First-principles data

silicon (Si), (110) facet, 13.6 Å slab, dangling bonds saturated with H; HSE06; VBM depth below vacuum 5.07 eV
hexagonal molybdenum mononitride (MoN) (P63/mmc), (11-20) facet, t_film = 4.3 Å; PBEsol (remark: doubtful: it includes the strain energy of another functional's geometry); surface energy γ 2.79 J/m2
hexagonal yttrium scandium silicide (Y2Sc2Si3) (P-6m2), (11-20) facet, t_film = 9.4 Å; r²SCAN; electronic DOS in a window of about ±0.2 eV centered on the Fermi energy 0.708 states/eV per atom
argutite (germanium dioxide), (101) facet, t_film = 4.8 Å; PBE; VBM depth below vacuum 8.00 eV
indium phosphide (InP), (110) facet, t_film = 6.2 Å; PBEsol; surface energy γ 0.74 J/m2 [measured: surface energy 0.86 J/m² (single crystal, (110) face, indentation bend fracture)]
diamond-cubic Ge (Fd-3m), (111) surface, 13.3 Å film, hydrogen-capped; PBE; VBM depth below vacuum 4.43 eV
monoclinic TaNbW2Se7Te (Cm); PBE+D3(BJ); V/N 21.0 Å3/atom
rhombohedral ordered Sn0.2Ge0.8Te (R3m); LDA; C13 27.07 GPa; C33 55.44 GPa; C44 40.17 GPa; ν (Hill average) 0.209
ε-Au3In; r²SCAN; unit cell dimension a 4.730 Å; unit-cell parameter b 6.028 Å; c lattice constant 5.176 Å [measured: a = 4.746, b = 5.864, c = 5.168 Å (X-ray diffraction, on the paper's own axes)]
rhombohedral Ag-Ga compound Ag3Ga (R-3m); r²SCAN; electronic DOS in a window of about ±0.4 eV centered on the Fermi energy 0.310 states/eV per atom
trigonal ZrSSe (P3m1), 2D slab, layer number N = 1; r²SCAN; mh* (harmonic average over directions) 0.232 m_0
beta-cobalt; PBEsol; V/N 10.5 Å3/atom [measured: volume 11.13 Å³/atom (291 K, diffraction)]
orthorhombic yttrium scandium nitride (YSc2N3) (Cmcm), (001) facet, t_film = 7.0 Å; r²SCAN; surface energy γ 1.16 J/m2
orthorhombic nickel monosilicide (NiSi) (Pmmn), (001) facet, t_film = 14.0 Å; r²SCAN; WF 4.61 eV [measured: NiSi (Pnma): work function 4.84 eV (approximate value)]
silver (Ag), (111) facet, t_film = 9.6 Å; PBE+D3(BJ); WF 4.46 eV [measured: work function 4.6 eV (single crystal, (111) face, UPS secondary electron cutoff)]
platinum antimonide (PtSb), (10-10)-oriented slab, ≈11 Å thick, Sb → Pb substitution at the outermost Sb sites; PBE; mean nearest-neighbor separation 2.743 Å; z_max − z_min of the atomic positions 9.744 Å; substituent–host NN distance in the slab 2.897 Å
monoclinic ordered Hf0.6Ti0.4N (C2/m); PET-MAD-S 1.6 (machine-learned potential); E_form -1.94 eV atom⁻¹
monoclinic ordered Sb2S1.5Te1.5 (Cm); MACE-MPA-0+D3(BJ) (machine-learned potential); bulk modulus B0 34 GPa
rhombohedral gallium zinc indium oxide (GaZnInO4) (R3m), N dopant on an O site (N_{O}) (next to 1 Ga and 3 In), on 1 of 16 sublattice sites; PBEsol; net spin magnetic moment per cell 1 μ_B; highest spin magnetic moment among all atomic sites 0.385 μ_B
Ni6CuIn2Au3 (Pmm2); PET-OMat-S (machine-learned potential); E_form 0.03 eV atom⁻¹
Sn4SSe7, neutral Se vacancy (site 7 of 7) in a sheet, 36-atom cell, from the pure elements; MACE-MPA-0 (machine-learned potential); E_f 1.04 eV
(110) half-Heusler yttrium platinum bismuthide surface, t_film = 11.9 Å; PBE; EA 3.60 eV
monoclinic tantalum vanadium carbide (Ta2VC3) (C2/m), Pb dopant on a Ta site (Pb_{Ta}), on 1 of 10 sublattice sites; LDA; electronic DOS in a window of about ±0.4 eV centered on the Fermi energy 0.379 states/eV per atom
(001) monoclinic Pt-Ni compound Pt2Ni3 surface (C2/m), t_film = 4.2 Å; PBE; surface energy γ 2.10 J/m2
3C-germanium carbide; r²SCAN; V/N 12.1 Å3/atom
Ti4PdPt3SnSi3 (R3m); PBE0 (remark: doubtful: it includes the strain energy of another functional's geometry); mixing energy relative to Ti4PdPt3Sn4 and Ti4PdPt3Si4 in the P-43m structure 23.14 meV atom⁻¹
monoclinic scandium aluminate (ScAlO3) (C2/m), (001) facet, t_film = 19.2 Å; PBE; EA 2.17 eV
β-Si3N4 (P63/m), (0001) surface, 4.4 Å film; LDA (remark: doubtful: it includes the strain energy of another functional's geometry); surface energy γ 3.27 J/m2 [measured: Si3N4 (phase not stated): mean surface energy 1.8 J/m² (powder, clean, not oxidised)]
(110) orthorhombic Cu-Sn compound CuSn4 surface (Ccce), t_film = 8.3 Å; r²SCAN; WF 4.21 eV
monoclinic sodium lanthanum cadmium phosphide (NaLaCd4P4) (P2/m), (100) facet, t_film = 21.0 Å; SevenNet-0 (machine-learned potential); surface energy γ 0.32 J/m2
rhombohedral Ru-Pt-Pd-Bi compound RuPtPd4Bi6 (R-3); PET-OMat-S (machine-learned potential); polycrystalline transverse sound velocity 1.430 km s⁻¹; elastic Debye temperature θD 169.3 K
ScTaO4 (I-4m2), (100) surface, 5.9 Å film; LDA; VBM depth below vacuum 6.63 eV